1. NaLaHf2O6 (space group Amm2), started as Amm2: GGA-PBEsol (remark: doubtful: it includes the strain energy of another functional's geometry) E_f -3.36 eV per atom
2. tetragonal hafnium niobium nitride (Hf₃NbN₄) (space group P4/mmm, tetragonal): MACE-MPA-0 (machine-learned potential) E_f -1.62 eV per atom
3. tetragonal lithium bromide (LiBr) (space group I4/mmm, tetragonal): HSE06@PBE calculated smallest valence-to-conduction band gap at the same k-point 5.986 eV [experiment: LiBr (Fm-3m): band gap 7.6 eV]
4. rhombohedral indium aluminum oxide (InAlO₃) (space group R32, rhombohedral), +2.25% strain applied along the [0001] axis: GGA-PBEsol (remark: without LO-TO splitting) ω_max(Γ) 661 cm^-1
5. trigonal tin bismuth telluride (SnBi₄Te₇) (space group P3̄m1, trigonal), (0001)-plane biaxial strain: +1.2%: rev-vdW-DF2 V/N 34.7 A^3/atom
6. trigonal Ag1 Ga1 Se1 Te1 (space group P3m1, trigonal): PET-MAD-S 1.6 (machine-learned potential) min. optical phonon freq. at Γ (imag. as negative) 34.62 cm^-1
7. monoclinic hafnium chloride (HfCl₄) (space group P2/c, monoclinic), +2% strain along [100], no Poisson relaxation: PBE+D3(BJ) strain energy per atom 0.221 meV/atom, uniaxial stress σ (positive in tension) 0.325 GPa
8. monoclinic Al2 Cd1 Se2 Te2 (space group C2, monoclinic), +3% biaxial strain in (001), no Poisson relaxation: SevenNet-0 (machine-learned potential) strain energy per atom 10.30 meV/atom, direction-averaged in-plane stress σ_ip (positive for tension) 1.694 GPa
9. fluorite-type AuIn₂, (001)-plane biaxial strain: +0.5%: PBEsol+D3(BJ) near-Fermi-level density of states (DOS, window half-width ≈ 0.2 eV) 0.335 states/eV per atom, average v_F 11.54 10⁵ m/s, strain energy per atom 0.403 meV/atom, direction-averaged in-plane stress σ_ip (positive for tension) 0.601 GPa
10. Sr2HfSnO6 (space group P4/mmm): r²SCAN calculated band gap 3.50 eV
11. orthorhombic silver cadmium indium antimonide (AgCdInSb₂) (space group Cmc2₁, orthorhombic), (001)-plane biaxial strain: -1%: GGA-PBE near-Fermi-level density of states (DOS, window half-width ≈ 0.2 eV) 0.365 states/eV per atom, strain energy per atom 1.340 meV/atom, direction-averaged in-plane stress σ_ip (positive for tension) -0.799 GPa
12. rhombohedral Mn-Fe-Co-Ni compound MnFeCo₃Ni₃ (space group R3̄m, rhombohedral), (0001)-plane biaxial strain: -0.75%: MACE-MPA-0 (machine-learned potential) V/N 11.2 A^3/atom